Simulation summary

We ran HSEsol on Ga3N2As (P3m1) and found that its near-Fermi-level density of states (DOS, window half-width ≈ 0.4 eV) is 0.061 states/eV per atom. When orthorhombic ScAl4P3Se3 (No. 25) is calculated with r²SCAN, the calculated energy band gap is 0.8 eV. When tetragonal BaMgO2 (No. 129) is calculated with DFT-LDA, the CBM effective mass is 0.47 m0. We ran GGA-PBEsol on monoclinic BeZn2CdSeTe3 (No. 6) and found that its longitudinal wave speed cL in a polycrystal is 3.876 km s⁻¹, its aggregate shear-wave velocity VS is 2.062 km s⁻¹ and its elastic Debye temperature θD is 230.4 K. When Ca2SrTi2O7 (I4/mmm) is calculated with r²SCAN+D3(BJ), the formation enthalpy is -3.4 eV atom⁻¹. When WNbSi4 (P4/nmm) is calculated with HSE03, the average volume per atom is 14 Å^3/atom. When monoclinic Mg2NbO3 (No. 12) is calculated with PBEsol+DMFT, the maximum dynamically screened moment of a d shell in the paramagnetic state is 1.050 μB, the maximum instantaneous local moment of a d shell is 1.805 μB and the quasiparticle mass enhancement is 3.107. As measured, Pt3Al (P4/mbm) has a formation enthalpy of -280 kJ/mol (quoted from the de Boer 1988 and Pretorius 1991 compilations). When cubic Pt3Al (No. 221) is calculated with GGA-PBEsol, the formation enthalpy is -0.7 eV atom⁻¹.